Calculated properties

Compound  Space group  Case  Method  Result  measured
InP (indium monophosphide)  -  -1.5% [001] uniaxial strain  PBEsol  Poisson's ratio νH in the Hill approximation 0.296; longitudinal wave velocity of the polycrystalline aggregate 4.814 km/s; transverse acoustic velocity vT in polycrystalline form 2.591 km/s; Debye temperature derived from elastic moduli 293.6 K  unstrained InP (F-43m): Poisson's ratio 0.36, longitudinal speed of sound 5.13 km/s, transverse speed of sound 3.1 km/s, Debye temperature 420 K
B2 caesium bromide  -  -  PBEsol  Poisson's ratio νH in the Hill approximation 0.250; longitudinal wave velocity of the polycrystalline aggregate 2.482 km/s; transverse acoustic velocity vT in polycrystalline form 1.433 km/s; Debye temperature derived from elastic moduli 140.9 K  Poisson's ratio 0.27 (isotropic value compiled from measured elastic data), longitudinal speed of sound 2.478 km/s (CsCl type, single crystal, 298 K, Hill average of single-crystal constants, ultrasonic pulse), transverse speed of sound 1.413 km/s (CsCl type, single crystal, 286 K, Hill average of single-crystal constants, ultrasonic pulse), Debye temperature 119 K
rock salt sodium fluoride  Fm-3m  -  LDA  Poisson's ratio νH in the Hill approximation 0.249; longitudinal wave velocity of the polycrystalline aggregate 6.068 km/s; transverse acoustic velocity vT in polycrystalline form 3.507 km/s; Debye temperature derived from elastic moduli 512.6 K  Poisson's ratio 0.236 (NaCl structure, polycrystal, 298 K, Voigt-Reuss-Hill average of single-crystal constants, from single-crystal elastic constants), longitudinal speed of sound 5.67 km/s (298 K), transverse speed of sound 3.34 km/s (rock salt, polycrystal), Debye temperature 492 K (from elastic constants at 4.2 K)
Pt (platinum)  -  -  PBEsol  Poisson's ratio νH in the Hill approximation 0.394; longitudinal wave velocity of the polycrystalline aggregate 4.190 km/s; transverse acoustic velocity vT in polycrystalline form 1.752 km/s; Debye temperature derived from elastic moduli 239.2 K  Poisson's ratio 0.39 (298 K), longitudinal speed of sound 3.96 km/s (polycrystal, 293 K), transverse speed of sound 1730 m/s (293 K), Debye temperature 240 K (fcc)
ZnTe (zinc telluride)  -  -  PBEsol  Poisson's ratio νH in the Hill approximation 0.298; longitudinal wave velocity of the polycrystalline aggregate 3.830 km/s; transverse acoustic velocity vT in polycrystalline form 2.053 km/s; Debye temperature derived from elastic moduli 224.9 K  Poisson's ratio 0.3, longitudinal speed of sound 3.8 km/s (298 K), Debye temperature 220 K
GaAs (gallium monoarsenide)  -  -  PET-OMAD-S (machine-learned potential)  Poisson's ratio νH in the Hill approximation 0.254; longitudinal wave velocity of the polycrystalline aggregate 4.635 km/s; transverse acoustic velocity vT in polycrystalline form 2.662 km/s; Debye temperature derived from elastic moduli 310.9 K  Poisson's ratio 0.25, longitudinal speed of sound 5.24 km/s, transverse speed of sound 3.35 km/s (single crystal, 300 K, piezoelectrically active shear mode), Debye temperature 345 K (calorimetric, low-temperature T^3 limit of the heat capacity)
LiF (lithium fluoride)  -  under 20 GPa pressure  PBE  Poisson's ratio νH in the Hill approximation 0.255; longitudinal wave velocity of the polycrystalline aggregate 9.052 km/s; transverse acoustic velocity vT in polycrystalline form 5.194 km/s; Debye temperature derived from elastic moduli 902.4 K  LiF (Fm-3m) at ambient pressure: longitudinal speed of sound 7.323 km/s (isotropic speed), transverse speed of sound 4.29 km/s (298 K), Debye temperature 730 K; LiF (rock salt, Fm-3m) at ambient pressure: Poisson's ratio 0.226 (297 K, adiabatic, Hill average from single-crystal constants, resonance)
CsCl-type YCu  -  -  PET-OMAD-S (machine-learned potential)  Poisson's ratio νH in the Hill approximation 0.299; longitudinal wave velocity of the polycrystalline aggregate 4.312 km/s; transverse acoustic velocity vT in polycrystalline form 2.311 km/s; Debye temperature derived from elastic moduli 282.7 K  Poisson's ratio 0.3 (from measured elastic constants); YCu (Pnma): Debye temperature 260 K (calorimetric, calorimetry 2-80 K)
A15 Mo3Ge  Pm-3n  -  PET-OMAD-S (machine-learned potential)  Poisson's ratio νH in the Hill approximation 0.278; longitudinal wave velocity of the polycrystalline aggregate 6.246 km/s; transverse acoustic velocity vT in polycrystalline form 3.463 km/s; Debye temperature derived from elastic moduli 468.2 K  Debye temperature 510 K (polycrystal, calorimetric, low-temperature specific heat)
A15 V3Pt  Pm-3n  -  PBEsol  Poisson's ratio νH in the Hill approximation 0.307; longitudinal wave velocity of the polycrystalline aggregate 5.965 km/s; transverse acoustic velocity vT in polycrystalline form 3.145 km/s; Debye temperature derived from elastic moduli 440.7 K  -
rock salt thallium monochloride  -  -  PBE  Poisson's ratio νH in the Hill approximation 0.331  TlCl (Pm-3m): Poisson's ratio 0.33
rock salt magnesium telluride  -  -  PBEsol  Poisson's ratio νH in the Hill approximation 0.229; longitudinal wave velocity of the polycrystalline aggregate 4.393 km/s; transverse acoustic velocity vT in polycrystalline form 2.606 km/s; Debye temperature derived from elastic moduli 291.1 K  -
K2NaRhF6  Fm-3m  -  PBEsol  Poisson's ratio νH in the Hill approximation 0.284; longitudinal wave velocity of the polycrystalline aggregate 4.706 km/s; transverse acoustic velocity vT in polycrystalline form 2.584 km/s; Debye temperature derived from elastic moduli 351.5 K  -
antifluorite dirubidium telluride  Fm-3m  -  PBEsol  Poisson's ratio νH in the Hill approximation 0.306; longitudinal wave velocity of the polycrystalline aggregate 2.479 km/s; transverse acoustic velocity vT in polycrystalline form 1.310 km/s; Debye temperature derived from elastic moduli 118.4 K  -
Sc3BTl  Pm-3m  -  PBEsol  Poisson's ratio νH in the Hill approximation 0.215; longitudinal wave velocity of the polycrystalline aggregate 5.212 km/s; transverse acoustic velocity vT in polycrystalline form 3.139 km/s; Debye temperature derived from elastic moduli 381.3 K  -
zinc blende boron monophosphide  F-43m  -  PBEsol  Poisson's ratio νH in the Hill approximation 0.134; empirically estimated Vickers hardness 24.77 GPa; longitudinal wave velocity of the polycrystalline aggregate 11.36 km/s; transverse acoustic velocity vT in polycrystalline form 7.383 km/s; Debye temperature derived from elastic moduli 1067 K  Poisson's ratio 0.19, microindentation hardness 32 GPa (sphalerite, 100 g load), Debye temperature 985 K
rock salt hafnium(IV) carbide  Fm-3m  -  PBE  Poisson's ratio νH in the Hill approximation 0.193; longitudinal wave velocity of the polycrystalline aggregate 6.217 km/s; transverse acoustic velocity vT in polycrystalline form 3.835 km/s; Debye temperature derived from elastic moduli 541.3 K  Poisson's ratio 0.18 (cubic), Debye temperature 549 K (calorimetric, per gram-atom of alloy, low-temperature heat capacity)
rock salt scandium monoarsenide  -  -  LDA  Poisson's ratio νH in the Hill approximation 0.247; longitudinal wave velocity of the polycrystalline aggregate 5.914 km/s; transverse acoustic velocity vT in polycrystalline form 3.428 km/s; Debye temperature derived from elastic moduli 422.9 K  -
rock salt rubidium chloride  -  under 2 GPa pressure  PBEsol  Poisson's ratio νH in the Hill approximation 0.338; longitudinal wave velocity of the polycrystalline aggregate 3.517 km/s; transverse acoustic velocity vT in polycrystalline form 1.739 km/s; Debye temperature derived from elastic moduli 183.4 K  RbCl (Fm-3m) at ambient pressure: Debye temperature 168 K (298 K, from elastic constants, sound velocities); RbCl (rock salt, Fm-3m) at ambient pressure: Poisson's ratio 0.295 (298 K, Hill average of single-crystal elastic constants, ultrasonic pulse), longitudinal speed of sound 3.056 km/s (295 K, Hill average from single-crystal stiffnesses, ultrasonic pulse), transverse speed of sound 1.65 km/s (300 K, Hill average of single-crystal elastic constants, resonance)
AuAlGa  F-43m  (1,1) superlattice  r2SCAN  Poisson's ratio νH in the Hill approximation 0.371; longitudinal wave velocity of the polycrystalline aggregate 4.111 km/s; transverse acoustic velocity vT in polycrystalline form 1.859 km/s; Debye temperature derived from elastic moduli 236.9 K  -
C15 SrAl2  -  -  PBEsol  Poisson's ratio νH in the Hill approximation 0.193; longitudinal wave velocity of the polycrystalline aggregate 5.545 km/s; transverse acoustic velocity vT in polycrystalline form 3.419 km/s; Debye temperature derived from elastic moduli 394.9 K  -
cubic sodium monosulfide  -  -  PET-OMAD-S (machine-learned potential)  Poisson's ratio νH in the Hill approximation 0.262; longitudinal wave velocity of the polycrystalline aggregate 5.129 km/s; transverse acoustic velocity vT in polycrystalline form 2.912 km/s; Debye temperature derived from elastic moduli 339.1 K  -
ZnO (zinc monoxide)  F-43m  under 3 GPa pressure  PBEsol  Poisson's ratio νH in the Hill approximation 0.395; longitudinal wave velocity of the polycrystalline aggregate 5.968 km/s; transverse acoustic velocity vT in polycrystalline form 2.486 km/s; Debye temperature derived from elastic moduli 370.4 K  ZnO (P63mc) at ambient pressure: Poisson's ratio 0.34, Debye temperature 415 K; ZnO (wurtzite, P63mc) at ambient pressure: transverse speed of sound 2.945 km/s; ZnO (zincite, P63mc) at ambient pressure: longitudinal speed of sound 6.4 km/s
NaCl-type strontium monoselenide  -  under 4 GPa pressure  PBEsol  Poisson's ratio νH in the Hill approximation 0.271; longitudinal wave velocity of the polycrystalline aggregate 4.628 km/s; transverse acoustic velocity vT in polycrystalline form 2.596 km/s; Debye temperature derived from elastic moduli 284.9 K  -
CsCl-type rubidium bromide  -  -  PBEsol  Poisson's ratio νH in the Hill approximation 0.259; longitudinal wave velocity of the polycrystalline aggregate 2.734 km/s; transverse acoustic velocity vT in polycrystalline form 1.560 km/s; Debye temperature derived from elastic moduli 159.6 K  RbBr (Fm-3m): transverse speed of sound 1.403 km/s (isotropic speed), Debye temperature 130 K (measured at about half the Debye temperature); RbBr (NaCl structure, Fm-3m): longitudinal speed of sound 2.587 km/s (polycrystal, derived from elastic constants and density, VRH average); RbBr (rock salt, Fm-3m): Poisson's ratio 0.301 (single crystal, 300 K, Hill average of measured single-crystal constants, ultrasonic pulse)
rock salt sodium hydride  -  -  PBEsol  Poisson's ratio νH in the Hill approximation 0.172; longitudinal wave velocity of the polycrystalline aggregate 5.961 km/s; transverse acoustic velocity vT in polycrystalline form 3.753 km/s; Debye temperature derived from elastic moduli 513.4 K  -
CsAu (caesium auride)  Pm-3m  ε_biax = +1.2% in the (110) plane  PBEsol  Poisson's ratio νH in the Hill approximation 0.261; longitudinal wave velocity of the polycrystalline aggregate 1.800 km/s; transverse acoustic velocity vT in polycrystalline form 1.024 km/s; Debye temperature derived from elastic moduli 102.3 K  unstrained CsAu (CsCl type, Pm-3m): Debye temperature 72 K (from Moessbauer data, at 1 bar, Au-197 Moessbauer)
AlB2-type titanium diboride  P6/mmm  -  r2SCAN  Poisson's ratio νH in the Hill approximation 0.117; longitudinal wave velocity of the polycrystalline aggregate 11.70 km/s; transverse acoustic velocity vT in polycrystalline form 7.702 km/s; Debye temperature derived from elastic moduli 1230 K  Poisson's ratio 0.11 (AlB2 type), longitudinal speed of sound 11.23 km/s (ceramic, hot pressed, 98.9% TiB2, 1% void fraction), transverse speed of sound 7.31 km/s (typical polycrystalline ceramic, density 4.48 g/cm3), Debye temperature 807 K (calorimetric, low temperature, acoustic modes only convention, low-temperature heat capacity)
NaI  Fm-3m  -  PBEsol  Poisson's ratio νH in the Hill approximation 0.273; longitudinal wave velocity of the polycrystalline aggregate 2.781 km/s; transverse acoustic velocity vT in polycrystalline form 1.554 km/s; Debye temperature derived from elastic moduli 160.8 K  Poisson's ratio 0.274 (298.15 K), longitudinal speed of sound 2.72 km/s (298 K), transverse speed of sound 1.518 km/s (NaCl structure, polycrystal, derived from elastic constants and density, VRH average), Debye temperature 164 K (rocksalt, calorimetric, low-temperature limit)
LiMgN (lithium magnesium nitride)  F-43m  -  LDA  Poisson's ratio νH in the Hill approximation 0.178; longitudinal wave velocity of the polycrystalline aggregate 9.658 km/s; transverse acoustic velocity vT in polycrystalline form 6.043 km/s; Debye temperature derived from elastic moduli 924.1 K  -
LiI  Fm-3m  -  PBE  Poisson's ratio νH in the Hill approximation 0.242; longitudinal wave velocity of the polycrystalline aggregate 2.991 km/s; transverse acoustic velocity vT in polycrystalline form 1.745 km/s; Debye temperature derived from elastic moduli 191.3 K  Poisson's ratio 0.262 (NaCl structure, polycrystal, 298 K, Voigt-Reuss-Hill average of single-crystal constants, from single-crystal elastic constants), longitudinal speed of sound 2.85 km/s (298 K), transverse speed of sound 1.608 km/s (isotropic speed), Debye temperature 176 K (from elastic constants)
CaCl2 (calcium dichloride)  Fm-3m  -  PBEsol  Poisson's ratio νH in the Hill approximation 0.347; longitudinal wave velocity of the polycrystalline aggregate 5.037 km/s; transverse acoustic velocity vT in polycrystalline form 2.440 km/s; Debye temperature derived from elastic moduli 282.2 K  -